[r²SCAN+rVV10] Ga₂SeS (space group No. 164): magnetic moment = 0.0 μB per atom
[r²SCAN] Yb2NiGa (space group Amm2): magnetic moment = 0.0 μB per atom
[r²SCAN] sodium calcium thorium oxide Na₂Ca₂ThO₅ (space group No. 12): mass per unit volume = 5.06 g/cm³, decomposition energy (negative if stable) = 17 meV per atom, atomization energy per atom = 5.62 eV per atom
[r²SCAN] intermetallic Mg₂Ni₃Bi (space group No. 164): magnetic moment = 0.0 μB per atom
[r²SCAN+U] magnesium vanadium oxide MgV₃O₄ (space group No. 12): average volume per atom = 10 Å³/atom
[r²SCAN] gadolinium(III) oxide (space group No. 62): ΔHf = -3.6 eV per atom [lab value: Gd2O3 (phase not stated): formation enthalpy = -1816 kJ/mol (from heat of combustion of Gd metal, per Gd atom)]
[r²SCAN] intermetallic SrCu₃ (space group No. 166), spin-restricted: average volume per atom = 20 Å³/atom
[r²SCAN+rVV10] cadmium selenite (space group No. 62): ΔHf = -1.2 eV per atom [lab value: CdSeO3 (phase not stated): formation enthalpy = -137.5 kcal/mol (298 K)]
[r²SCAN] Mg4(CN2)3(N3)2 (space group R-3m): average volume per atom = 12 Å³/atom
[GGA-PBE] tantalum niobium boride TaNb₄B₅ (space group No. 63): ΔHf = -0.8 eV per atom
[r²SCAN] AgCoTiS4 (space group Imma): mass per unit volume = 4.49 g/cm³, decomposition energy (negative if stable) = 69 meV per atom, atomization energy per atom = 4.25 eV per atom
[r²SCAN] LiCoPdF6 (space group P42nm): largest atomic magnetic moment = 3.00 μB, saturation magnetic polarisation Js = 0.00 T
[r²SCAN] gamma-ZrH (space group P42/mmc): average volume per atom = 13 Å³/atom [lab value: volume = 13.01 Å³/atom (diffraction)]
[HSE] cobalt tetrafluoride (space group No. 109): calculated minimum vertical gap between the valence and conduction bands = 3.24 eV, mass per unit volume = 3.99 g/cm³
[HSE] HfLuHO₃ (space group No. 2): calculated band-gap energy = 5.1 eV
[PBEsol, Reuss's bound at 300 K] thorium nickel iodide Th₂Ni₂I (space group No. 194): Reuss-averaged bulk modulus at room temperature (PBEsol) = 62 GPa